DFT results

1. Ga4TeSeS2 (P3m1), under biaxial strain of +0.8% in the (0001) plane: vdW-DF2 (remark: doubtful: the gap is so narrow that the bands may be inverted) hole mass (harmonic mean over directions) 0.244 m_e
2. β-Ge3N4 (P63/m), +2% biaxial strain in the (0001) plane, other dimensions held: DFT (PBE) mean distance to the nearest neighbour 1.874 Å, shortest distance from Ge to its first shell of neighbours 1.873 Å, longest distance from Ge to its first shell of neighbours 1.894 Å
3. Zr2N2O (P1): DFT (PBEsol) mean electron effective mass 0.90 electron masses
4. Sr2TiSnO6 (Fm-3m), fixed Ba2TiSnO6 cell: DFT (PBE) theoretical band gap 2.92 eV
5. rhombohedral LiMnO2: PET-OMat-S (machine-learned potential) (remark: not the ground state) volume 9.5 Å³ per atom [lab value: LiMnO2 (Pmmn): volume 9.23 Å³/atom (diffraction)]
6. CdSnSi2O7 (C2): MACE-MPA-0 (machine-learned potential) formation energy -2.34 eV per atom
7. Sn3C2Si (P3m1): MACE-MPA-0 (machine-learned potential) formation energy 0.42 eV per atom
8. MgZnF4 (Cmmm), uniaxial strain ε = +0.8% along [010]: PET-MAD-S 1.6 (machine-learned potential) (remark: without LO-TO splitting) highest zone-center phonon frequency 518 cm⁻¹
9. In2AlAs2Sb (P3m1), 1 GPa: r2SCAN meta-GGA volume 28.2 Å³ per atom
10. TiW (Cmmm), -3% biaxial strain in the (001) plane, other dimensions held: DFT-LDA density of states within about 0.2 eV of the Fermi level 1.331 states/eV per atom, mean Fermi velocity 4.308 10⁵ m/s
11. Rb2LiInCl6 (P4/mmm): DFT (PBEsol) shear modulus (Hill average) 11.43 GPa, Young's modulus (Hill average) 29.14 GPa, elastic constant C11 59.73 GPa, elastic constant C12 13.44 GPa, elastic constant C13 10.08 GPa
12. ZrTa2C3 (Immm): DFT (PBE) density of states within about 0.4 eV of the Fermi level 0.290 states/eV per atom